DFT results

- MgZnCd2O4 [#36], -1.2% isotropic strain within the (010) plane: r²SCAN average volume per atom 13.8 Å³ per atom
- trigonal magnesium antimonide, -0.5% isotropic strain within the (11-20) plane: r²SCAN average volume per atom 26.0 Å³ per atom [experiment: unstrained Mg3Sb2 (P-3m1): volume 26.18 Å³/atom (diffraction)]
- Nb [Fm-3m]: r²SCAN (remark: doubtful) D(E) averaged from about 0.2 eV below to about 0.2 eV above E_F 1.365 states/eV per atom
- Na2Li2SeTe [P4mm]: revPBE (remark: doubtful: it includes the strain energy of another functional's geometry) formation enthalpy -1.03 eV per atom